Computed values

According to GGA-PBEsol, ZnSiO3 (R3c, no. 161) has a minimum optical phonon frequency ω_min at the Γ point (imaginary modes negative) of 102.7 cm^-1, a mean electronic dielectric constant ε_∞ of 4.025, a static refractive index n(0) averaged over directions of 2.006 and an optical birefringence (extraordinary minus ordinary) of -0.024. As measured, ZnSiO3 (amorphous) has a refractive index of 1.65 (at 589 nm).
According to SevenNet-l3i5 (machine-learned potential), LuCo2As2 (I4/mmm) has a K_0 of 133 GPa.
At the r²SCAN level, BaCu2Se2 (Pnma) (+2.4% biaxial strain in the (001) plane) shows an a of 9.818 Å, a lattice constant b of 4.297 Å, a c-axis length of 10.60 Å, a theoretical density of 6.272 g/cm3, an average distance from each atom to its closest neighbor of 2.620 Å and a minimum distance from Cu to its nearest neighbors of 2.474 Å. When BaCu2Se2 (Pnma) is measured, a = 9.594, b = 4.214, c = 10.775 Å (diffraction, on the paper's own axes).
At the GGA-PBEsol level, Ba2Bi2O5 (Ima2, no. 46) shows an atomic volume of 19 Å³ per atom.
According to HSE, MnSn2TaO8 (Immm, no. 71) has a calculated E_gap of 2.2 eV.
At the rSCAN level, RbCuGe2 (P4_2/mmc, no. 131) shows a calculated E_gap of 0.6 eV.
According to rVV10, Nb2Sn3S10 (C2/m, no. 12) has an enthalpy of formation of -0.7 eV per atom.
According to GGA-PBEsol, Ti4InSnC2 (P-6m2, no. 187) has a minimum optical phonon frequency ω_min at the Γ point (imaginary modes negative) of 69.04 cm^-1.
According to GGA-PBEsol, ordered CdS0.2Se0.8 (I4/m, no. 87) has a density of electronic states g(E) within roughly 0.2 eV on either side of the Fermi level of 0.297 states/eV per atom.
At the GGA-PBEsol level, Mo2Ge (P-31m) (remark: doubtful: it relaxed to a cell whose proportions differ from the given one's by over 8%) shows an atomic volume of 18 Å³ per atom.
According to GGA-PBEsol, ordered CaCd0.5Zn0.5Se2 (Amm2, no. 38) has a strong-absorption edge at α = 10 × 10⁴ cm⁻¹ of 2.818 eV, a reflectivity at 589 nm of 21.53 %, a refractive index at a wavelength of 589 nm of 2.715, an extinction coefficient k at 589 nm of 0.196, a refractive index at a wavelength of 193 nm of 1.711 and an extinction coefficient k at 193 nm of 1.612.
According to MVS, V2Ta3Nb2C7 (R3m, no. 160) has a density of electronic states g(E) within roughly 0.4 eV on either side of the Fermi level of 0.375 states/eV per atom.
At the DFT-LDA level, CaF2 (Pnma) shows an atomic volume of 12 Å³ per atom. Experimentally, CaF2 (Fm-3m) has a volume of 13.59 Å³/atom (diffraction).
According to MGGAC, ordered PbHf0.5Ti0.5O3 (P4/mmm, no. 123) has a harmonic average of the effective mass of holes over crystal directions of 0.449 m₀.
At the DD-PBE0 level, NaLiTiTeO6 (R3, no. 146) shows a strong-absorption edge at α = 10 × 10⁴ cm⁻¹ of 6.176 eV, a reflectivity at 589 nm of 8.646 %, a refractive index at a wavelength of 589 nm of 1.833, an extinction coefficient k at 589 nm of 0.000, a refractive index at a wavelength of 193 nm of 2.581 and an extinction coefficient k at 193 nm of 0.439.
According to HSEsol, V2GaC MAX phase (-1.2% isotropic strain within the (10-10) plane) has a density of electronic states g(E) within roughly 0.2 eV on either side of the Fermi level of 0.404 states/eV per atom, a strain energy of 4.717 meV/atom and an average in-plane stress (tensile positive) of -5.711 GPa.
According to HSE, MgIn2Se2Te2 (C2, no. 5) has a minimum distance from Se to its nearest neighbors of 2.605 Å and a longest Se–X distance (X = first-shell neighbor) of 2.624 Å.
At the GAM level, ordered Mg0.5Hg0.5S0.75Se0.25 (Cmm2, no. 35) shows a minimum optical phonon frequency ω_min at the Γ point (imaginary modes negative) of 26.64 cm^-1.
At the r2SCAN+D3(BJ) level, C5N4 (R3c) (+3% biaxial strain in the (11-20) plane) shows an atomic volume of 15 Å³ per atom.
According to PET-OMat-S+D3(BJ) (machine-learned potential), Hf2SnS5Se (P3m1, no. 156) (-3% isotropic strain within the (0001) plane) has an atomic volume of 21 Å³ per atom.
According to OFR2, ordered Hf1.5Ti0.5N (Amm2, no. 38) (+1% isotropic strain within the (001) plane) has a density of electronic states g(E) within roughly 0.2 eV on either side of the Fermi level of 0.448 states/eV per atom.
At the r2SCAN+D3(BJ) level, C10H8Br2Cl2Sb2Pt (P-1) shows an a of 3.952 Å, a lattice constant b of 8.615 Å, a c-axis length of 10.74 Å, a theoretical density of 3.647 g/cm3 and an average distance from each atom to its closest neighbor of 1.400 Å.
According to SCAN, GaBP2 (P3m1, no. 156) (+0.8% isotropic strain within the (11-20) plane) has a calculated E_gap of 0.4 eV.
At the GGA-PBEsol level, Ta2OsIr2NiZn2 (C222) (C222 order) shows a theoretical density of 16.35 g/cm3, an average distance from each atom to its closest neighbor of 2.646 Å, an a of 5.747 Å, a lattice constant b of 17.18 Å and a c-axis length of 6.950 Å.